First-principles data

compound	symmetry	method	remark	volume [Å^3/atom]	measured
δ-AuSn	-	optB88-vdW	-	23.9	volume = 22.35 Å³/atom (diffraction)
β-FeB	Pnma, orthorhombic	PBE	-	8.0	volume = 8.23 Å³/atom (300 K, diffraction)
orthorhombic Ba2SmInTe5	Cmc21, orthorhombic	revPBE+D3	-	35.2	volume = 35.76 Å³/atom (153 K, diffraction)
3R-ZrCl2	R3m, rhombohedral	r²SCAN	-	22.5	volume = 21.33 Å³/atom (diffraction)
antigorite (Mg48Si34O85(OH)62)	-	PBE+D3	it relaxed far from the starting structure	10.0	-
rhombohedral RbBO2	R-3c, rhombohedral	LDA	-	14.9	volume = 16.12 Å³/atom (293 K, diffraction)
orthorhombic PtSi	Pnma, orthorhombic	rev-vdW-DF2	-	15.3	volume = 14.79 Å³/atom (diffraction)
tetragonal TlAgTe2	I-4m2, tetragonal	optB88-vdW	-	30.1	volume = 29.23 Å³/atom (diffraction)
monoclinic Sr2CaWO6	P21/c, monoclinic	LAK	-	14.1	volume = 13.84 Å³/atom (293 K, diffraction)
pyrite-type OsTe2	-	BLYP	-	24.1	volume = 21.81 Å³/atom (diffraction)
HgCr2S4	Fd-3m	HSE06	-	19.5	-
rhombohedral GaF3	-	r2SCAN-L	-	11.7	volume = 11.77 Å³/atom (293 K, diffraction)